AlGa$_2$O$_6$Sc (space group R3)
functional: GGA-PBE
calculated widest gap near the Fermi level: 3.416 eV
calculated gap between filled and empty levels: 3.416 eV

Cd$_2$MgO$_6$Zn$_3$ (space group Cm), neutral point defect $\mathrm{v_{Cd}}$ (site 2 of 2), 36-atom supercell
functional: HSE03
calculated widest gap near the Fermi level: 1.374 eV
calculated gap between filled and empty levels: 0.020 eV
net spin moment of the cell: 2 μB
largest spin moment on one atom: 0.478 μB

orthorhombic CrO$_4$V (space group Cmcm)
functional: r²SCAN
calculated widest gap near the Fermi level: 1.425 eV
calculated gap between filled and empty levels: 1.425 eV
measured: band gap 2.62 eV (orthorhombic CrO4V-type (phase III), powder, 300 K, optical absorption)

MgPb$_2$SeTe$_2$ (space group P3m1), neutral point defect $\mathrm{Se_{Pb}}$ (next to 3 Se and 3 Te), 24-atom supercell
functional: HSE
calculated widest gap near the Fermi level: 0.635 eV
calculated gap between filled and empty levels: 0.635 eV